B2 YAu (Pm-3m): theory against experiment

Volume: experiment: 22.54 Å³/atom (diffraction) | calculated: CHGNet 0.3.0 (machine-learned potential) 23.57 Å³/atom; HSE06 23.18 Å³/atom; BLYP 23.79 Å³/atom; PBE0 23.19 Å³/atom; revPBE 23.93 Å³/atom; rev-vdW-DF2 22.87 Å³/atom; RPBE 24.11 Å³/atom; MS2 22.75 Å³/atom; PBE 23.4 Å³/atom; PET-OMATPES (a learned potential that was trained on r2SCAN), at its own relaxed structure and not DFT's 23.03 Å³/atom; r2SCAN 23.04 Å³/atom; LAK 24.09 Å³/atom; LDA 21.69 Å³/atom; PBEsol 22.34 Å³/atom
Lattice constant a: experiment: 3.559 Å (diffraction) | calculated: vdW-DF2 3.692 Å; rVV10 3.626 Å; HSE06 3.592 Å; optB86b-vdW 3.571 Å; PBE+D3 3.559 Å; RPBE 3.641 Å; PBE0 3.593 Å; PBE 3.604 Å; LDA 3.515 Å; r2SCAN 3.585 Å; PBEsol 3.55 Å; rev-vdW-DF2 3.576 Å; HSEsol 3.557 Å; BEEF-vdW 3.627 Å
Melting point: experiment: 1873 K (B2) | calculated: PBEsol 1812 K